DFT results

Al3InP4 (P-43m), +1% biaxial strain in the (001) plane, other dimensions held / GLLB-SC / CBM effective mass 0.37 m_0
GeO4Si (Cmmm), +1% [001] uniaxial strain / PBEsol / lowest ω_opt(Γ) (< 0 if imaginary) 178.3 cm⁻¹
C2SiSn (P3m1) / PBE / harmonic average of the effective mass of holes over crystal directions 0.457 m_0
BiO6Ru2Ti (R3) / PBEsol (remark: doubtful: it includes the strain energy of another functional's geometry) / ΔHf -1.4 eV atom⁻¹
Cd2CsF6Rb (Fm-3m), uniaxial strain ∥ [111]: +2%, transverse dimensions constant / PET-OMat-S (machine-learned potential) / E(ε) − E(0) 1.763 meV atom⁻¹ / uniaxial tensile stress (negative in compression) 1.501 GPa
GeNiPt7Si7 (Pm), +1.2% [010] uniaxial strain / PBE / longest Si–X distance (X = first-shell neighbor) 2.951 angstrom / ⟨ε⊥⟩ -0.427 %
MgO4Zn3 (P3m1), -3% [0001] uniaxial strain / PBEsol / mean atomic volume 12 Å3/atom
Al3PAsSb (P3m1) / PET-OMat-S (machine-learned potential) / mean atomic volume 25 Å3/atom
Mo3WS8 (Imm2), +2% biaxial strain in the (010) plane, other dimensions held / GFN1-xTB (tight binding) (remark: doubtful: it relaxed to a cell whose proportions differ from the given one's by over 8%) / theoretical smallest direct gap 1.028 eV
Ga2AlAs3 (Imm2), +1.6% biaxial strain in the (001) plane, other dimensions held / PBEsol / lowest ω_opt(Γ) (< 0 if imaginary) 76.54 cm⁻¹
AlBi2In (F-43m) / PBE+D3(BJ) / theoretical bandgap 0.0 eV
Fe6Ge3LuSi3 (P-6m2), spin-restricted / PBEsol / unit-cell edge length a 4.964 angstrom / c-axis length 7.647 angstrom / volumetric mass density 8.266 g/cm3 / mean nearest-neighbour distance 2.393 angstrom
Ga7Te10 (R32) / PET-OMat-S (machine-learned potential) / ΔHf -0.3 eV atom⁻¹; vs lab value: formation enthalpy -958 kJ/mol (relying on a tabulated enthalpy of Ga₂Te₃, at 298 K, by the electromotive force method)
C5Hf2Si3 (R3m) / MACE-MPA-0 (machine-learned potential) / ΔHf 0.2 eV atom⁻¹
MoNbRu2 (I4/mmm), +1.8% [001]/[110] shear strain / PET-MAD-S 1.6 (machine-learned potential) / E(ε) − E(0) 0.656 meV atom⁻¹ / shear stress 0.708 GPa
Ba3HfO9Zr2 (Cmmm) / SevenNet-0 (machine-learned potential) / ΔHf -3.3 eV atom⁻¹
CHfMoN (Pm), +1.5% biaxial strain in (001), no Poisson relaxation / PBEsol (remark: doubtful) / E(ε) − E(0) 10.05 meV atom⁻¹
Si4Ta2TiV (Pmm2), +6.75% [010]/[001] shear strain / WC / theoretical bandgap 0.0 eV
AlF6LiSr (P312), lattice parameters set to LiCaAlF6 values / GW (G0W0@PBEsol) / theoretical smallest direct gap 12.11 eV; vs lab value: unstrained AlF6LiSr (P-31c): optical gap 10.4 eV (optical absorption edge)
Br5CdCs3 (I4/mcm), lattice parameters set to Cs3ZnBr5 values / LDA (remark: doubtful) / harmonic average of the effective mass of holes over crystal directions 1.719 m_0
Fe5Pd4Pt (P4/mmm) / LDA / electronic DOS in a window of about ±0.2 eV centered on the Fermi energy 0.678 states/eV per atom / DOS spin polarization near EF -49.62 % / largest atomic spin magnetic moment 2.805 Bohr magnetons
O6Sr2VZr (P4/mmm), ε_biax = +1.5% in the (001) plane / PET-OMat-S (machine-learned potential) / E(ε) − E(0) 5.877 meV atom⁻¹ / direction-averaged in-plane stress σip (positive for tension) 4.520 GPa
Li2Ni2O5Ti (C2) / r2SCAN / largest atomic spin magnetic moment 1.630 Bohr magnetons
zeta phase FeZn13, ε_biax = +0.8% in the (001) plane / PBEsol / unit-cell edge length a 10.66 angstrom / b-axis length 7.490 angstrom / c-axis length 4.953 angstrom / volumetric mass density 7.750 g/cm3 / mean nearest-neighbour distance 2.521 angstrom / shortest Zn–X distance (X in the first shell) 2.477 angstrom; vs lab value: FeZn13 (C2/m): a = 10.862, b = 7.608, c = 5.061 Å (X-ray diffraction, on the paper's own axes); unstrained FeZn13 (monoclinic, C2/m): density 7.18 g/cm³